First-principles data

According to DFT-PBE, monoclinic PdCoRu₂Si₈ [P2/m] has an electronic DOS in a window of about ±0.4 eV centered on the Fermi energy of 0.403 states/eV per atom.

At the DFT (LDA) level, GeSi9C2 [Pm] shows an electronic DOS in a window of about ±0.4 eV centered on the Fermi energy of 0.099 states/eV per atom.

According to DFT-PBEsol, orthorhombic Ni₇Fe₃Mn₂ [Fmmm] (under biaxial strain of +0.5% in the (001) plane) has an electronic DOS in a window of about ±0.4 eV centered on the Fermi energy of 1.137 states/eV per atom, a spin polarization near the Fermi level of -5.95 %, a maximum local spin moment of 2.773 μB, an energy relative to the unstrained structure of 0.656 meV/atom and a mean in-plane normal stress in the tension-positive convention of 1.956 GPa.

According to DFT-PBE, tetragonal MoTiSr₃O₇ [I4mm] (under biaxial strain of +1% in the (100) plane) has an electronic DOS in a window of about ±0.4 eV centered on the Fermi energy of 0.232 states/eV per atom, an energy relative to the unstrained structure of 2.271 meV/atom and a mean in-plane normal stress in the tension-positive convention of 2.891 GPa.

At the PBE+D3 level, Ge8Si7C [Cm] (-0.8% uniaxial strain along [001]) shows an electronic DOS in a window of about ±0.4 eV centered on the Fermi energy of 0.079 states/eV per atom.

According to PBE+D3(BJ), monoclinic CuLi₂O₂ [C2/c] has an electronic DOS in a window of about ±0.4 eV centered on the Fermi energy of 0.174 states/eV per atom, a spin polarization near the Fermi level of -69.06 % and a maximum local spin moment of 0.595 μB. In experiments on CuLi2O2 (Immm), the ordered moment is 0.92 μB (for Cu, very low temperature).

According to r²SCAN+rVV10, cubic Bi₃Sr₄ [I4̄3d] (remark: doubtful) has an electronic DOS in a window of about ±0.4 eV centered on the Fermi energy of 0.552 states/eV per atom.

At the DFT (LDA) level, Nb2W2SSe7 [P3m1] (at 2 GPa) shows an electronic DOS in a window of about ±0.4 eV centered on the Fermi energy of 0.389 states/eV per atom.

According to DFT-PBE, monoclinic VLiNaO₂ [Cm] (ε = +1.5% along [010], all other strain components zero) has an electronic DOS in a window of about ±0.4 eV centered on the Fermi energy of 0.470 states/eV per atom, a maximum local spin moment of 1.803 μB, an energy relative to the unstrained structure of 1.356 meV/atom and a uniaxial stress (+ tensile, − compressive) of 2.507 GPa.

According to DFT-PBEsol, tetragonal MnNiSb [I4̄m2] (in the AuMnSb lattice) has an electronic DOS in a window of about ±0.4 eV centered on the Fermi energy of 0.644 states/eV per atom and a maximum local spin moment of 4.081 μB. When unstrained MnNiSb (F-43m) is measured, the ordered moment is 3.85 μB (for Mn, XMCD sum rules).

According to DFT-PBEsol, orthorhombic NbTaC₂ [Ama2] has an electronic DOS in a window of about ±0.4 eV centered on the Fermi energy of 0.741 states/eV per atom and an E − E(P6̄m2 ordering) of -0.172 meV/atom.

According to BLYP, rhombohedral Ni₄CoSi₁₀ [R3̄m] has an electronic DOS in a window of about ±0.4 eV centered on the Fermi energy of 0.217 states/eV per atom.

At the DFT-PBE level, La-123 (Cu₃LaBa₂O₇) (+3% biaxial strain in (001), no Poisson relaxation) (remark: doubtful) shows an electronic DOS in a window of about ±0.4 eV centered on the Fermi energy of 0.435 states/eV per atom.

According to DFT (r2SCAN), hexagonal SnTa₃S₆ [P6₃/mcm] has an electronic DOS in a window of about ±0.4 eV centered on the Fermi energy of 0.245 states/eV per atom.

According to DFT-PBEsol, trigonal Sn₇Cu₃Ni₄ [P3m1] (in the Ni₄Cu₃In₇ lattice) has an electronic DOS in a window of about ±0.4 eV centered on the Fermi energy of 0.751 states/eV per atom, a spin polarization near the Fermi level of -10.86 % and a maximum local spin moment of 0.238 μB.

According to PBE+D3(BJ), Li [Im-3m] (started as bcc) has an electronic DOS in a window of about ±0.4 eV centered on the Fermi energy of 0.483 states/eV per atom.

At the rev-vdW-DF2 level, MoTe2 [P21/m] shows an electronic DOS in a window of about ±0.4 eV centered on the Fermi energy of 0.382 states/eV per atom.

At the r²SCAN+D3(BJ) level, trigonal GaB₅N₅P [P3m1] shows an electronic DOS in a window of about ±0.4 eV centered on the Fermi energy of 0.199 states/eV per atom.

At the DFT-PBE level, monoclinic Al₄Mo₆Nb₅Ta [C2] (+2.4% biaxial strain in (001), no Poisson relaxation) (remark: doubtful) shows an electronic DOS in a window of about ±0.4 eV centered on the Fermi energy of 0.893 states/eV per atom.

At the rVV10 level, NbMo2TaS8 [P-6m2] (remark: doubtful) shows an electronic DOS in a window of about ±0.4 eV centered on the Fermi energy of 0.347 states/eV per atom.

At the revPBE level, Ti3Fe6Sn2C [P-3m1] shows an electronic DOS in a window of about ±0.4 eV centered on the Fermi energy of 0.589 states/eV per atom.

At the DFT-PBEsol level, monoclinic Cr₃Nb₂Ti₃N₈ [Pm] shows an electronic DOS in a window of about ±0.4 eV centered on the Fermi energy of 0.450 states/eV per atom, a spin polarization near the Fermi level of 2.91 % and a maximum local spin moment of 1.828 μB.

According to GFN1-xTB (tight binding), orthorhombic AlB₇P₈ [Imm2] has an electronic DOS in a window of about ±0.4 eV centered on the Fermi energy of 0.100 states/eV per atom.

At the DFT (r2SCAN) level, tetragonal Nb₂Hf₃O₁₀ [I4/mmm] (under biaxial strain of -1.2% in the (001) plane) (remark: doubtful: the average over energy may be far from the value at the Fermi level itself, and can even change the other way) shows an electronic DOS in a window of about ±0.4 eV centered on the Fermi energy of 0.544 states/eV per atom.

According to revPBE, HfW3O8 [C2/m] has an electronic DOS in a window of about ±0.4 eV centered on the Fermi energy of 0.440 states/eV per atom.

At the DFT (LDA) level, ScSe [P-3m1] (+1% biaxial strain in the (0001) plane) shows an electronic DOS in a window of about ±0.4 eV centered on the Fermi energy of 0.472 states/eV per atom.

According to WC, hexagonal Mo₃WN₄ [P6₃mc] (under biaxial strain of -1% in the (0001) plane) has an electronic DOS in a window of about ±0.4 eV centered on the Fermi energy of 0.399 states/eV per atom.

According to revPBE, TiTaNbN3 [C2/c] has an electronic DOS in a window of about ±0.4 eV centered on the Fermi energy of 0.374 states/eV per atom.

According to DFT-PBE, orthorhombic IrRu₃O₈ [Cmmm] (+2% biaxial strain in (010), no Poisson relaxation) has an electronic DOS in a window of about ±0.4 eV centered on the Fermi energy of 0.611 states/eV per atom, an energy relative to the unstrained structure of 17.09 meV/atom and a mean in-plane normal stress in the tension-positive convention of 12.60 GPa.

According to DFT-PBE, trigonal SnIn₆Au₂ [P3̄m1] (P3m1 ordering, 17% unlike pairs) (remark: doubtful) has an electronic DOS in a window of about ±0.4 eV centered on the Fermi energy of 0.330 states/eV per atom.

At the DFT-PBEsol level, orthorhombic Ni₂ZnO₄ [Imma] (in the ZnV₂O₄ lattice) shows an electronic DOS in a window of about ±0.4 eV centered on the Fermi energy of 0.611 states/eV per atom and a maximum local spin moment of 0.726 μB.

At the DFT (LDA) level, NbW3S8 [Imm2] (-2% biaxial strain in the (010) plane) shows an electronic DOS in a window of about ±0.4 eV centered on the Fermi energy of 0.278 states/eV per atom.